Crystal	Symmetry	Functional	Remark	Cell volume per atom [A^3/atom]	experimental value
strontium palladium zinc silicide Sr2PdZnSi6	Cm	PET-OMat-S (machine-learned potential)	-	19	-
NbAsP	C2/m	MACE-MPA-0 (machine-learned potential)	-	17	-
Ag-Cu compound AgCu	R-3m	DFT-r2SCAN	-	15	-
ruthenium nickel germanide RuNiGe2	Pmn21	DFT-PBE	-	14	-
Co6NiPtSi8	R3	MACE-MPA-0 (machine-learned potential)	-	11	-
Al5In3O12	P1	DFT-PBE	-	10	-
tin oxide SnO	Pmn21	optB88-vdW	doubtful: it relaxed to a cell whose proportions differ from the given one's by over 8%	19	SnO (P4/nmm): volume 17.48 Å³/atom (diffraction)
Hg2GeSe4	C2	DFT-PBE	-	28	Hg2GeSe4 (I-4): volume 25.87 Å³/atom (150 K, diffraction)
scandium aluminum gallium nitride Sc3AlGa2N6	C2/m	DFT-PBEsol	-	10	-
PtNiGeSi	Pmn21	DFT-PBE	-	15	-
TaNb2CN2	Imm2	DFT-PBE	-	11	-
scandium chloride ScCl3	R-3	PET-MAD-S 1.6+D3(BJ) (machine-learned potential)	-	26	volume 26.11 Å³/atom (293 K, diffraction)
wurtzite HgS	P63mc	DFT-PBEsol	-	25	HgS (F-43m): volume 25.05 Å³/atom (diffraction)
palladium selenide PdSe2	Pa-3	MACE-MPA-0 (machine-learned potential)	-	20	PdSe2 (Pbca): volume 21.20 Å³/atom (diffraction)
SrMgHfTiO6	Pmm2	DFT-PBEsol	-	13	-
LaAlGe	I41md	MACE-MPA-0 (machine-learned potential)	-	24	volume 23.23 Å³/atom (diffraction)
SnGe2SiO8	Pm	DFT-PBEsol	-	10	-
orthorhombic PbCl2	-	DFT-PBEsol	-	26	volume 25.91 Å³/atom (diffraction)
Al2InGaTe3Se	Immm	DFT-r2SCAN	-	25	-
barium strontium hafnium oxide BaSrHf6O12	R3m	DFT-PBE	-	13	-
tantalum ruthenium nitride TaRuN	P4/nmm	DFT-PBE	-	12	-
aluminum scandium indium nitride AlSc2InN4	I4/mmm	SevenNet-l3i5 (machine-learned potential)	-	11	-
Hg3ZnSe2Te2	Pm	Stillinger-Weber (force field)	-	29	-
hexagonal Na3Bi	P63/mmc	PET-OMAD-S (machine-learned potential)	-	31	-